Calculated properties

| crystal | symmetry | case | experiment | functional | remark | calculated band gap [eV] |
|---|---|---|---|---|---|---|
| Gd₂CuO₄ | I4/mmm, tetragonal | uniaxially strained by -2.4% along [100], zero transverse strain | unstrained Gd2CuO4 (I4/mmm): band gap 1.41 eV (powder, diffuse reflectance) | PBEsol+DMFT | 4f levels left out | 0.00 |
| Ga₂AlB₂As₅ | Cm, monoclinic | +1% (010) biaxial strain, out-of-plane dimension fixed | - | HSE06 | - | 1.17 |
| 1T-MoS₂ | P3̄m1, trigonal | under an applied pressure of 4 GPa | - | GFN1-xTB (tight binding) | doubtful: it relaxed to a cell whose proportions differ from the given one's by over 8% | 0.00 |
| Ti₂ZrC | P6₃/mmc, hexagonal | - | - | PBEsol+DMFT | - | 0.00 |
| SiGe | P-6m2 | +1.5% biaxial strain in the (10-10) plane, other dimensions held | Si0.5Ge0.5 (alloy, amorphous): optical gap 1.45 eV (film, hydrogenated a-Si,Ge:H, about 50 at.% Ge, glow discharge, Tauc plot) | TASK | - | 0.88 |
| Pd₂Si | P6̄2m, hexagonal | uniaxial strain ∥ [112̄0]: -0.75% | unstrained Pd2Si (P-62m): band gap 0 eV (a metal, no gap) | HSE06 | - | 0.00 |
| Sc₅Cu₄Al | P4/mmm, tetragonal | - | - | SG4 | - | 0.00 |
| LiScRhSb | F4̄3m, cubic | - | - | r²SCAN+SOC | - | 1.01 |